Simulation summary

crystal & symmetry & functional & bulk modulus B_0 [GPa] & expt. \\
\hline
Na₂O & #225 & r2SCAN & 53 & bulk modulus 55.6 GPa (synchrotron powder X-ray diffraction in a diamond anvil cell) \\
HfTi2AlN & Cmcm & r2SCAN & 155 & - \\
Zr₄PbC₃ & #194 & r2SCAN & 163 & - \\
Gd7Cu16TaO32 & P2 & r2SCAN+U & 174 & - \\
PdAuAl & #189 & r2SCAN+rVV10 & 162 & - \\
K3MoO5 & P63mc & r2SCAN+U & 27 & - \\
ThGa₃ & #194 & r2SCAN & 94 & - \\
TaAu₂ & #139 & r2SCAN & 182 & - \\
Zr4TiAgIn2 & I4/mcm & r2SCAN & 105 & - \\
Cs2La6Au3Te12 & Cmcm & r2SCAN & 28 & - \\
LaSn & #62 & r2SCAN & 59 & - \\
LiSr6La2V3O16 & C2/m & r2SCAN+U & 130 & - \\
NiPtP₄ & #14 & r2SCAN+rVV10 & 173 & - \\
Ag₂SnTeSe₂ & #36 & r2SCAN+rVV10 & 47 & - \\
LiCu3 & P63/mmc & r2SCAN & 107 & - \\
GaB₃₁N₃₂ & #215 & r2SCAN & 381 & - \\